Within GGA-PBE, wurtzite AlN [P63mc] (-2.25% uniaxial strain along [11-20]) is found to have an energy relative to the unstrained cell of 5.667 meV/atom and a uniaxial stress, positive in tension of -7.599 GPa.
Within GGA-PBEsol, MnFe2 [Fmmm, No. 69] ((001) plane strained biaxially by -3%) is found to have a longest distance from Mn to its first shell of neighbours of 2.422 Å and a strain normal to the (001) plane of 2.065 %.
Within MACE-MPA-0 (machine-learned potential), GaAl2AsSb2 [Imm2, No. 44] (1.5 GPa) (remark: without LO-TO splitting) is found to have a highest zone-center phonon frequency of 330 cm-1.
LiCuIBr [R3m, No. 160] was studied in DFT-LDA, where its theoretical band gap equals 1.0 eV.
orthorhombic lanthanum orthotantalate ((001) plane strained biaxially by +1.5%) was studied in DFT-LDA, where its theoretical band gap equals 3.1 eV.
A nanosheet of ordered InSe0.5S0.5 was studied in PET-OMat-S (machine-learned potential), where its lowest optical phonon at the zone centre (negative if imaginary) equals 33.04 cm⁻¹.
A nanosheet of molybdenum(IV) selenide (isotropic in-plane strain of +1%) was studied in GFN1-xTB (tight binding), where its energy relative to the unstrained cell equals 1.912 meV/atom and its mean in-plane stress, positive in tension equals 0.923 N/m.
NiRu2Al3 [P-3m1, No. 164] was studied in GGA-PBE, where its formation energy equals -0.7 eV/atom.
CoPt3GeSi3 [Pm, No. 6] (4 GPa) was studied in GGA-PBE, where its density of states within about 0.2 eV of the Fermi level equals 0.292 states/eV per atom.
Within PET-OMAD-S (machine-learned potential), ZrNi [P4/nmm] (at 7.5 GPa) is found to have a volume of 15 Å³/atom. Experimentally, ZrNi (Cmcm) at ambient pressure has a volume of 16.65 Å³/atom (diffraction).
Within PBE+D3(BJ), ordered Zr0.5Ti0.5Se2 [P2/m, No. 10] ((100) plane strained biaxially by -0.5%) is found to have a lattice constant a of 5.940 Å, a lattice constant b of 3.595 Å, a lattice constant c of 6.234 Å, a density of 5.676 g/cm³, a mean distance to the nearest neighbour of 2.583 Å and a shortest distance from Se to its first shell of neighbours of 2.566 Å.
Within PET-OMat-S (machine-learned potential), HfZrCo6B [P4mm, No. 99] (under biaxial strain of -3.6% in the (100) plane, other dimensions fixed) is found to have an energy relative to the unstrained cell of 48.45 meV/atom and a mean in-plane stress, positive in tension of -19.66 GPa.
Within TPSS, calcite-type AlBO3 [R-3c] (remark: doubtful: it includes the strain energy of another functional's geometry) is found to have a formation energy of -2.8 eV/atom.
Within BLYP, HfZrO4 [P-4m2] is found to have a volume of 12 Å³/atom.
Li3VTe3S [R3m, No. 160] was studied in GGA-PBE, where its theoretical smallest direct gap equals 1.289 eV.
In4P3Cl3 [P-1] (+2% biaxial strain in the (001) plane) was studied in PBE+D3(BJ), where its density of states within about 0.2 eV of the Fermi level equals 0.384 states/eV per atom, its energy relative to the unstrained cell equals 3.695 meV/atom and its mean in-plane stress, positive in tension equals 1.241 GPa.
NbW3 [Cmmm, No. 65] (under biaxial strain of +3% in the (001) plane, other dimensions fixed) was studied in MACE-MPA-0 (machine-learned potential), where its energy relative to the unstrained cell equals 60.17 meV/atom and its mean in-plane stress, positive in tension equals 17.59 GPa.
Within GGA-PBE, ordered Sc0.5Ga0.5N [P3m1, No. 156] is found to have a lowest optical phonon at the zone centre (negative if imaginary) of 144.5 cm⁻¹ and a mean electronic relative permittivity of 6.616.
ordered Cd0.5Zn0.5Te [P3m1, No. 156] was studied in PBE+D3(BJ), where its mean electron effective mass equals 0.08 m_e.
Within SevenNet-l3i5 (machine-learned potential), MnFe7 [Cmmm] is found to have a formation energy of 0.0 eV/atom.
A nanosheet of ordered Hf0.75Zr0.25Se2 (uniaxial strain of +1.5% parallel to the shortest primitive vector) was studied in GGA-PBE, where its electron affinity equals 5.0 eV.
Within DFT-LDA, ordered Si0.5Ge0.5 [Imm2, No. 44] (remark: doubtful: it includes the strain energy of another functional's geometry) is found to have a formation energy of 0.0 eV/atom.
Within GGA-PBE, LaCeH6 [R-3m, No. 166] ((11-20) plane strained biaxially by -3.6%) is found to have a net magnetic moment of 0.1 μB/atom.
Pd2Ni2GeSi3 [Pm] (-1.5% biaxial strain in the (001) plane) was studied in GGA-PBEsol, where its volume equals 13 Å³/atom.
Within r²SCAN, antimony(III) selenide [P2_1/m, No. 11] is found to have a volume of 30 Å³/atom. When Sb2Se3 (Pnma) is measured, the volume is 27.09 Å³/atom (diffraction).
AlRu [Pm-3m] (on the lattice of HfRu) was studied in PW91, where its elastic constant C44 equals 46.94 GPa, its Poisson's ratio (Hill average) equals 0.193, its longitudinal speed of sound in a polycrystal equals 4.340 km/s, its transverse speed of sound in a polycrystal equals 2.678 km/s and its elastic Debye temperature equals 341.5 K.
Within HSE06@PBE, ordered Ba0.5Ca0.5SnO3 [P4/mmm, No. 123] (at the lattice parameters of BaPbSn2O6) is found to have a theoretical smallest direct gap of 3.420 eV.
A sheet of SnSe2 was studied in r²SCAN, where its ionization energy equals 6.4 eV.
Ag4FeNi3O8 [C2/m] was studied in r²SCAN, where its net magnetic moment equals 0.2 μB/atom.
Within DFT-LDA, Pb2ZrRuO6 [P4/mmm, No. 123] is found to have a density of 9.082 g/cm³, a mean distance to the nearest neighbour of 2.142 Å, a lattice constant a of 3.998 Å, a lattice constant c of 8.036 Å and a mean distance from the Ru site to its 6 nearest neighbours of 1.982 Å.
Within MACE-MPA-0 (machine-learned potential), WVS4 [P-3m1, No. 164] (remark: doubtful: it includes the strain energy of another functional's geometry) is found to have a formation energy of -0.8 eV/atom.
Within TPSS, platinum [Fm-3m, No. 225] is found to have a density of states within about 0.2 eV of the Fermi level of 1.808 states/eV per atom and a mean Fermi velocity of 4.236 10⁵ m/s.